{"formula": "PtSbTe", "sg": "#31", "xc": "DFT-PBEsol", "wavenumber of the lowest-lying optical phonon at the Brillouin zone centre (negative if imaginary) [cm⁻¹]": 59.75, "electron-phonon coupling parameter": 0.534, "electron mean free path λ (300 K) [nm]": 5.710}
{"formula": "Sr3V2O8", "sg": "R-3m", "xc": "DFT (LDA)", "V/N [Å³/atom]": 13.3, "experiment": "volume 14.10 Å³/atom (diffraction)"}
{"formula": "KRhSe2", "sg": "P-3m1", "xc": "DFT-PBEsol", "compression modulus [GPa]": 59}
{"formula": "MgZnSeTe", "sg": "Cc", "xc": "PET-MAD-S 1.6 (machine-learned potential)", "V/N [Å³/atom]": 27.6}
{"formula": "SrAuBi", "sg": "#187", "xc": "DFT-PBEsol", "V/N [Å³/atom]": 29.7, "experiment": "SrAuBi (P63/mmc): volume 28.80 Å³/atom (diffraction)"}
{"formula": "Cs2PuBr6", "sg": "P-3m1", "xc": "DFT-PBEsol", "elastic Debye temperature θ_D [K]": 101.6}
{"formula": "Rb₂AsF₅", "sg": "#107", "xc": "DFT-HSE06", "theoretical energy band gap [eV]": 6.44}
{"formula": "PbSn₄O₉", "sg": "#5", "xc": "DFT-HSE06", "formation enthalpy [eV per atom]": -1.44}